Computed values

ordered Mg0.75Zn0.25O (Pm-3m) (-1% biaxial strain parallel to (001)) was studied in PBE0@PBE, where its computed minimum vertical band gap equals 5.947 eV. Within GW (G0W0 from PBE), InP (indium(III) phosphide) is found to have a computed minimum vertical band gap of 1.172 eV. Experiment gives InP (F-43m) a band gap of 1.34 eV (zinc blende, 300 K). zinc blende beryllium selenide was studied in HSE06+D3(BJ), where its computed minimum vertical band gap equals 5.545 eV. Experimentally, it has a smallest direct gap of 5.5 eV (zincblende, direct gap at zone centre). rock-salt SrSe (Fm-3m) (-1.6% uniaxial strain along [110]) was studied in GW (G0W0 from PBE), where its computed minimum vertical band gap equals 4.001 eV. Experiment gives unstrained SrSe (NaCl structure, Fm-3m) a smallest direct gap of 4.47 eV (2 K, at X). Within DFT (PBEsol), wurtzite AlN (P63mc) is found to have a computed minimum vertical band gap of 4.076 eV. Measurements on it find a band gap of 6.2 eV (2H, 300 K). Within TASK, tetragonal PTO (P4mm) (external pressure of 8 GPa) is found to have a computed minimum vertical band gap of 2.443 eV. Within HSE06@PBE, LaI3 (lanthanum triiodide) (P63/m) is found to have a computed minimum vertical band gap of 4.186 eV. Within GW (G0W0 from LDA), BeTe (beryllium telluride) (F-43m) (external pressure of 6 GPa) is found to have a computed minimum vertical band gap of 4.577 eV. Experiment gives BeTe (zinc blende, F-43m) at ambient pressure a smallest direct gap of 4.1 eV (300 K, optical reflection). Within r²SCANh, wurtzite CdS (P63mc) is found to have a computed minimum vertical band gap of 2.291 eV. Experimentally, it has a band gap of 2.58 eV (at 1.3 K). AlGa2P3 (I-4m2) was studied in HSE06@PBE, where its computed minimum vertical band gap equals 2.496 eV. KLiTe (P4/nmm) was studied in GW (G0W0 from PBEsol), where its computed minimum vertical band gap equals 3.788 eV. AlIn2P2As (P3m1) (in the unit cell of Ga2AlP2As) was studied in WC, where its computed minimum vertical band gap equals 1.785 eV.